{"compound": "Ba2WO5", "space_group": "Pnma", "system": "+2.25% shear strain between [001] and [100]", "method": "CAM-B3LYP", "computed energy band gap [eV]": 7.49, "experiment": "unstrained Ba2WO5 (Pnma): band gap = 3.9 eV (powder, UV-vis diffuse reflectance)"}
{"compound": "TiIrCuAl5", "space_group": "P3m1", "system": "+3% biaxial strain in the (0001) plane", "method": "DFT (PBEsol)", "near-Fermi-level density of states (DOS, window half-width ≈ 0.2 eV) [states/eV per atom]": 0.550, "E(ε) − E(0) [meV/atom]": 16.77, "average in-plane stress (tensile positive) [GPa]": 5.993}
{"compound": "Rb2NaNF6", "space_group": "Fm-3m", "method": "SCAN+rVV10", "average electron effective mass [m0]": 1.50}
{"compound": "C15 NbCo2", "space_group": "Fd-3m", "system": "-2.4% uniaxial strain along [111]", "method": "PET-MAD-S 1.6 (machine-learned potential)", "volume per atom [Å³ per atom]": 12.2, "experiment": "unstrained NbCo2 (Fd-3m): volume = 12.95 Å³/atom (diffraction)"}
{"compound": "KRbSn2O3", "space_group": "R-3m", "method": "DFT-LDA", "remark": "doubtful: it includes the strain energy of another functional's geometry", "enthalpy of formation [eV atom⁻¹]": -1.63}
{"compound": "HfTi2Zn2Al2", "space_group": "C2/m", "system": "+2.25% biaxial strain in the (001) plane, other dimensions held", "method": "r2SCAN meta-GGA", "remark": "doubtful: the average over energy may be far from the value at the Fermi level itself, and can even change the other way", "near-Fermi-level density of states (DOS, window half-width ≈ 0.4 eV) [states/eV per atom]": 0.714}
{"compound": "Mo3VS2Se6", "space_group": "Pm", "system": "+2.4% biaxial strain in the (001) plane", "method": "r²SCAN+D3(BJ)", "maximum first-shell V–neighbour separation r_max [angstrom]": 2.501, "(001) out-of-plane strain [%]": -1.128}
{"compound": "NiAg4Cu3", "space_group": "C2/m", "method": "r2SCAN meta-GGA", "crystallographic density Dx [g/cm³]": 9.857, "average nearest-neighbour interatomic distance [angstrom]": 2.701, "lattice constant a [angstrom]": 9.444, "unit cell dimension b [angstrom]": 5.468, "lattice parameter c [angstrom]": 5.403, "β (conventional cell) [deg]": 124.7}